- BeGa2GeN4 [Pmn21]: r2SCAN meta-GGA bulk modulus 200 GPa
- Mn2Fe3O2 [I4/mmm], elements: metals: r2SCAN meta-GGA ΔE for the lowest-energy site swap of two unlike atoms 0.55 eV
- CsMgAlS3 [C2221], no spin: r²SCAN+rVV10 atomic volume 28 Å³/atom
- Ga8Sb3Se8 [P-3]: r²SCAN+D4 ΔHf -0.5 eV per atom
- PdAu17Al36 [P4/mmm]: r2SCAN meta-GGA density ρ 7.54 g/cc, energy above the convex hull of competing phases 4 meV atom⁻¹, atomisation energy per atom 4.04 eV per atom, electronic DOS g(EF) 0.31 per eV per atom
- Na2MgNb4O8 [P2/m], (0 0 1) slab: r2SCAN meta-GGA ionization potential (IP) 2.8 eV
- K2PdS [Cmcm]: r2SCAN meta-GGA atomic volume 25 Å³/atom
- GeMoO5 [P4/n], (0 0 1) slab: r²SCAN+U+rVV10 ionization potential (IP) 8.9 eV
- NaSrAlH2F4 [P3]: r²SCAN+rVV10 ΔHf -2.7 eV per atom
- SrNb6O16 [Cm]: r2SCAN meta-GGA total magnetic moment per atom 0.0 μB/atom
- CaTe [P63/mmc]: HSE06 hybrid DFT calculated smallest direct gap 2.88 eV, calculated energy gap including spin-orbit interaction 2.16 eV; vs lab value: CaTe (Fm-3m): optical gap 4.1 eV
- ZnGaOF3 [Pmn21]: r²SCAN+rVV10 atomic volume 11 Å³/atom
- BaIr2P2 [C2/c], (1 0 -1) slab: r2SCAN meta-GGA surface formation energy 0.8 J/m^2
- ordered Ga0.5Al1.5O3 [Pc], point defect Au_{i}: the study of a defect (r²SCAN, against HSE06's band edges) energy of formation of the defect with the Fermi energy at the gap centre, in the growth limit that favours it 10.15 eV, gold interstitial defect formation energy relative to the pure element, with the Fermi level at midgap 10.15 eV
- TiNb2MoO10 [P21/m]: HSE06 hybrid DFT calculated band gap 3.2 eV
- NaBaLaSiO5 [Ima2]: r²SCAN+U, at the ground state's structure estimated EC − E_5d(Ce³⁺) 0.84 eV
- Zr2O3S [P21]: HSE06 hybrid DFT calculated smallest direct gap 4.31 eV, calculated energy gap including spin-orbit interaction 4.09 eV
- Na2ThMoO6 [Pna21], neutral point defect V_{O}: r2SCAN meta-GGA ΔM_tot per vacancy 0.00 Bohr magnetons
- Cr2(TeO3)3 [P-3c1]: r2SCAN meta-GGA ΔHf -1.4 eV per atom
- LaBO3 [C2/c]: r2SCAN meta-GGA shear modulus 75 GPa, Young's modulus of elasticity 193 GPa
- MgZrCl6 [P-31c]: r2SCAN meta-GGA density ρ 2.52 g/cc, energy above the convex hull of competing phases -10 meV atom⁻¹, atomisation energy per atom 4.01 eV per atom
- BaTeI [Immm], point defect Sb_{Te}: the study of a defect (r²SCAN+rVV10, against HSE06's band edges, with one trapped carrier's self-interaction removed) energy of formation of the defect with the Fermi energy at the gap centre, in the growth limit that favours it 1.94 eV
- Na2TiMoO6 [P-31c]: r2SCAN meta-GGA ΔHf -2.5 eV per atom
- Cr3Si-type Mo3Os, (1 0 0) slab: RPBE (remark: on the Mo side of (100), next to Mo and Os) activation barrier Ea for N2(ads) dissociation calculated with the RPBE functional 1.32 eV, final-state energy EFS for N2 dissociation (adjacent fragments, RPBE) -0.78 eV
- Sc3Zr3Ni2 [Pmc21]: r2SCAN meta-GGA atomic volume 20 Å³/atom
- CaLa3Ni4 [P3m1], (0001) slab: r2SCAN meta-GGA surface formation energy 0.4 J/m^2
- trigonal GeSb4Te7: r²SCAN+D4 density ρ 6.30 g/cc, energy above the convex hull of competing phases 4 meV atom⁻¹; vs lab value: density 6.503 g/cm³ (trigonal, calculated from lattice parameters)
- Zr4W3Re5 [Pm], (1 2 -1) slab: r2SCAN meta-GGA surface formation energy 3.0 J/m^2
- omega-WB2: r2SCAN meta-GGA atomic volume 9 Å³/atom; vs lab value: volume 8.91 Å³/atom (diffraction)
- SrY5ZnS5 [P4/nmm]: r2SCAN meta-GGA bulk modulus 79 GPa
- Mo3Pd25In4 [Pm-3m], (1 0 0) slab: r2SCAN meta-GGA surface formation energy 1.7 J/m^2
- MnCoGe2 [P21], (10-1) surface: r2SCAN meta-GGA surface formation energy 0.9 J/m^2